According to r²SCAN, delafossite silver gallium oxide in R-3m (ε_[11-20] = +1%, uniaxial) has an average volume per atom of 12.0 Å³ per atom. In experiments on unstrained AgGaO2 (Pna21), the volume is 13.59 Å³/atom (293 K, diffraction).
According to LDA, Ti$_6$As in P-31m has an average volume per atom of 17.4 Å³ per atom.